As measured, VAuS2 (P63/mmc) at ambient pressure has a volume of 16.49 Å³/atom (diffraction). We ran DFT-PBEsol on VAuS₂ (space group #166) (pressurized to 20 GPa) and found that its cell volume per atom is 14.1 Å3/atom.
We ran DFT-HSE06 on CdSrBa₂Te₄ (space group #65) and found that its density is 5.216 g/cm³ and its mean distance to the closest neighbouring atom is 3.242 Å.
When WNbCr₂N₄ (space group #156) ((0001) plane strained biaxially by -0.8%) is calculated with DFT-r2SCAN, the lattice constant a is 3.132 Å, the cell length c is 10.47 Å, the density is 8.152 g/cm³, the mean distance to the closest neighbouring atom is 1.908 Å, the shortest W–neighbor distance in the first coordination shell is 2.005 Å and the largest W–ligand distance in the first coordination shell is 2.134 Å.
We ran DFT-r2SCAN on In₅N₂P₃ (space group #44) and found that its density is 5.466 g/cm³, its mean distance to the closest neighbouring atom is 2.317 Å, its lattice constant a is 3.904 Å, its lattice parameter b is 19.87 Å, its cell length c is 5.443 Å and its ⟨d⟩ from the P site to its 4 NNs is 2.522 Å.
We ran DFT-PBEsol on ordered Ba₀.₅Sr₀.₅Se₀.₇₅Te₀.₂₅ (space group #47) ((001) plane strained biaxially by +1%) and found that its calculated Eg^dir is 1.669 eV.
We ran DFT-r2SCAN on In₆AsSb₅ (space group #25) and found that its heat of formation is -0.26 eV atom⁻¹.
When Bi₂Zn₂TlRb (space group #164) is calculated with DFT-PBEsol, the heat of formation is -0.07 eV atom⁻¹.
We ran DFT (LDA) on CaSr₂NAs (space group #123) and found that its cell volume per atom is 23.3 Å3/atom.
When NbSn2S2Se4 (space group P3m1) (+2.4% biaxial strain in the (0001) plane) is calculated with r2SCAN+D3(BJ), the density of states within about 0.2 eV of the Fermi energy is 0.576 states/eV per atom and the average of the two in-plane principal stresses (tension taken as positive) is 3.035 GPa.
We ran rVV10 on MnVBaP₂ (space group #119) (remark: doubtful) and found that its cell volume per atom is 20.0 Å3/atom.
We ran DFT (LDA) on LiH3N3C3Se3Cl (space group R3m) and found that its cell volume per atom is 16.5 Å3/atom.
We ran r2SCAN-L on Li₂MgSiS₄ (space group #121) and found that its heat of formation is -1.30 eV atom⁻¹.
We ran WC on NiSnCl6 (space group R-3) (remark: doubtful: it includes the strain energy of another functional's geometry) and found that its heat of formation is -0.77 eV atom⁻¹.
When Co7In (space group Fm-3m) (at 2.5 GPa) is calculated with PBEsol+DMFT, the calculated band gap Eg is 0.00 eV.
We ran DFT-HSE06 on Mg2Y2Rh4SnSi3 (space group P1) and found that its density of states within about 0.4 eV of the Fermi energy is 0.347 states/eV per atom.
We ran DFT-PBEsol on Al₂Ir₃Mn (space group #164) (pressurized to 5 GPa) and found that its net magnetization is 0.67 Bohr magnetons per atom.
When Pt2Mo-type Ni₂V is calculated with DFT-PBEsol, the density of states within about 0.2 eV of the Fermi energy is 0.849 states/eV per atom and the Fermi-surface average of vF is 3.507 10⁵ m/s.
When Ni₅U (space group #216) ((001) plane strained biaxially by +2%) is calculated with GAM, the energy difference ΔE with respect to the unstrained lattice is 6.806 meV/atom and the average of the two in-plane principal stresses (tension taken as positive) is 4.560 GPa.
When Ag₆CaGe₂ (space group #123) ((001) plane strained biaxially by +2%) is calculated with HSE12s, the cell volume per atom is 19.9 Å3/atom.
We ran DFT-PBEsol on Al₃CuCo₃ (space group #160) (uniaxial strain ∥ [0001]: -1.5%) (remark: doubtful) and found that its lattice constant a is 2.664 Å, its cell length c is 41.66 Å, its density is 6.253 g/cm³, its mean distance to the closest neighbouring atom is 2.437 Å, its shortest Co–neighbor distance in the first coordination shell is 2.380 Å and its largest Co–ligand distance in the first coordination shell is 2.664 Å.
When C17H10N5O8Te4 (space group P-1) is calculated with optB86b-vdW, the calculated Eg^dir is 0.792 eV.
We ran PET-MAD-S 1.6+D3(BJ) (machine-learned potential) on BaNaTeF (space group #129) (remark: without LO-TO splitting) and found that its maximum zone-center phonon frequency (no LO-TO splitting) is 294 cm^-1.
We ran DFT-PBEsol on Co₂Fe₇ (space group #164) ((0001) plane strained biaxially by +1.5%) and found that its strain along the (0001) plane normal is -0.859 %.
When Lu₆As₃Sb₂Bi (space group #12) is calculated with SevenNet-0 (machine-learned potential) (remark: without LO-TO splitting), the maximum zone-center phonon frequency (no LO-TO splitting) is 180 cm^-1.
We ran DFT-PBEsol on CuLaF₄ (space group #123) and found that its cell volume per atom is 14.2 Å3/atom.
We ran TM on Rh₂V (space group #139) and found that its cell volume per atom is 13.6 Å3/atom.
We ran r2SCAN-L on Sc₅CN₄ (space group #87) and found that its density of states within about 0.2 eV of the Fermi energy is 0.308 states/eV per atom.
We ran MACE-MPA-0 (machine-learned potential) on Ti₃CrC₂N₂ (space group #156) (constrained to the CrMo₃C₂N₂ lattice) and found that its K0 is 282 GPa.
We ran r2SCAN+rVV10 on ordered Hf₂NiAs₀.₇₅P₀.₂₅ (space group #8) and found that its density of states within about 0.4 eV of the Fermi energy is 0.578 states/eV per atom.
We ran WC on Co5Pd2Ni (space group R3m) and found that its calculated band gap Eg is 0.00 eV.
When SiSb₂Te₄ (space group #160) (R3m atomic arrangement with 30% mixed pairs) is calculated with rev-vdW-DF2, the cell volume per atom is 30.3 Å3/atom.
We ran SevenNet-l3i5 (machine-learned potential) on a two-dimensional structure of TiSSe (+4% in-plane uniaxial strain perpendicular to the shortest lattice vector) (remark: without LO-TO splitting) and found that its maximum zone-center phonon frequency (no LO-TO splitting) is 343 cm^-1.